DFT results

InAlO3 (space group C2/m), neutral Al vacancy, 30-atom cell by DFT (PBE) => mean outward displacement of first-shell atoms from the defect site 0.165 angstrom, maximum host-atom displacement 0.326 angstrom
SrPb2BaHF7 (space group Amm2) by DFT (PBEsol) (remark: doubtful) => hole effective mass mh* harmonically averaged over directions 4.771 m_0
Al4 Co3 Ru1 (space group P4/mmm) by DFT (PBEsol) => lattice parameter a 2.868 angstrom, unit cell dimension c 11.46 angstrom
Mg1 Pb4 S6 Sn1(110) slab (space group P2/m), 3.6 Å thick layer by DFT (PBE) => calculated energy gap 0.27 eV
Co1 Ni1 Si4(100) slab (space group C2/m), 18.5 Å thick layer by DFT (PBE) => N(E) within ~0.2 eV of EF 0.196 states/eV per atom
zinc-blende SiGe (space group F-43m), (110) surface, 7.9 Å film, hydrogen-capped by DFT-LDA => calculated energy gap 1.22 eV; vs expt.: Si0.5Ge0.5 (alloy, amorphous): optical gap = 1.45 eV (film, hydrogenated a-Si,Ge:H, about 50 at.% Ge, glow discharge, Tauc plot)
Al1 In3 P4 (space group P-43m) by HSE06 hybrid DFT => calculated largest energy gap near the Fermi level 1.851 eV, calculated E_LUMO − E_HOMO 1.851 eV; vs expt.: Al1 In3 P4 (alloy, P63mc): band gap = 2.05 eV (nanostructure, 300 K, cathodoluminescence)
B1 Mg1 Na1 O3 (space group C2/c), neutral boron monovacancy, 36-site supercell, all Δμ = 0 relative to the elemental phases by SevenNet-l3i5 (machine-learned potential) => formation energy E_f 10.08 eV
Ga2TeSe (space group R3m), sheet, 1 layer by rev-vdW-DF2 (remark: doubtful) => electron affinity (EA) 4.12 eV
C2 Ir1 Y1(110) slab (space group Amm2), 8.5 Å thick layer by r2SCAN meta-GGA => ionization energy 3.65 eV
α-scandium by PET-OMAD-S (machine-learned potential) => mean atomic volume 23.6 A^3/atom; vs expt.: volume = 25.00 Å³/atom (diffraction)
Ge2 Ni3 Pd2 Pt1 Si1 (space group Pm) by r2SCAN meta-GGA => N(E) within ~0.4 eV of EF 0.255 states/eV per atom
Cd6 S7 Zn1 (space group P1), neutral sulfur monovacancy (site 6 of 7), calculated in a cell of 28 atoms by DFT (PBEsol) => mean outward displacement of first-shell atoms from the defect site -0.303 angstrom, maximum host-atom displacement 0.639 angstrom
PtZn2 (space group Fm-3m), Au substituting for Pt, 1 in 8 by r2SCAN meta-GGA (remark: doubtful: it includes the strain energy of another functional's geometry) => substitutional energy 0.73 eV
BaCu2O2 (space group I41/amd) by rigid-ion Morse (force field) (remark: doubtful: it relaxed to a cell whose proportions differ from the given one's by over 8%) => mean atomic volume 16.0 A^3/atom; vs expt.: volume = 16.48 Å³/atom (diffraction)
NiSi2 (space group Fm-3m), (110) surface, 17.3 Å film by revPBE => workfunction 4.48 eV; vs expt.: NiSi2 (Fm-3m): work function = 5.03 eV